[LDA] gamma-MoC, uniaxially strained by +2% along [1-100]: volume = 10.1 Å³ per atom
[r2SCAN] CaMn2O5 [Pmmn], uniaxially strained by +2% along [001]: volume = 10.4 Å³ per atom
[r2SCAN+rVV10] Mn5Al6 [Immm]: volume = 14.1 Å³ per atom
[PBEsol] BaGa2B2O7 [Cmcm], -1.5% biaxial strain in the (001) plane: volume = 12.1 Å³ per atom [measured: unstrained BaGa2B2O7 (Cmcm): volume = 12.36 Å³/atom (diffraction)]
[r2SCAN+rVV10] W3S2Se4 [P3m1], uniaxially strained by +0.5% along [11-20]: volume = 20.4 Å³ per atom
[r2SCAN+rVV10] MoSn3S8 [P3m1]: volume = 21.9 Å³ per atom
[PET-OMAD-S (machine-learned potential)] Ti2PdNi3Al2 [P3m1], uniaxially strained by +2% along [1-100]: volume = 13.7 Å³ per atom
[PBEsol] SrZrSb [I4/mmm], (001)-plane biaxial strain: +1.2%: volume = 28.9 Å³ per atom
[PBEsol] Zr2Cr2CN3 [Imm2]: volume = 10.3 Å³ per atom
[PET-MAD-S 1.6 (machine-learned potential)] WMoRuCu [Pmm2], external pressure of 2.5 GPa: volume = 14.0 Å³ per atom
[r2SCAN] Mo2Au [I4/mmm], at 5 GPa: volume = 15.8 Å³ per atom
[r2SCAN] FeNi2Ga [P4/mmm], external pressure of 5 GPa (remark: doubtful): volume = 11.4 Å³ per atom
[PBEsol] Ca2Cu3Zn [R-3m]: volume = 17.3 Å³ per atom
[PBEsol] ZnAlPSe [R3m]: volume = 21.3 Å³ per atom
[HSE06+D3] β-O, external pressure of 1 GPa (remark: doubtful: the pseudopotential, basis or grid may have caused an error): volume = 16.5 Å³ per atom
[PET-OMat-S+D3(BJ) (machine-learned potential)] In3GaTe2Se2 [R3m], (0001)-plane biaxial strain: -1.2%: volume = 30.3 Å³ per atom
[PBEsol] GeSi2 [P6222]: volume = 15.9 Å³ per atom
[r2SCAN] Si3As4 [P-43m], uniaxially strained by -1.5% along [111]: volume = 21.4 Å³ per atom
[r2SCAN+D3(BJ)] O3-CoO2: volume = 9.8 Å³ per atom [measured: CoO2 (Cm): volume = 10.12 Å³/atom (diffraction)]
[r2SCAN] SbInO3 [Cm]: volume = 15.8 Å³ per atom
[r2SCAN] Cu6InGe [P4/mmm]: volume = 13.1 Å³ per atom
[HSE06] Cd2HgZnSe4 [Imm2]: volume = 27.6 Å³ per atom
[PBEsol+SOC] Zr2GaB [R-3m]: volume = 17.2 Å³ per atom
[SevenNet-0 (machine-learned potential)] BiAlH6 [Fm-3m]: volume = 12.8 Å³ per atom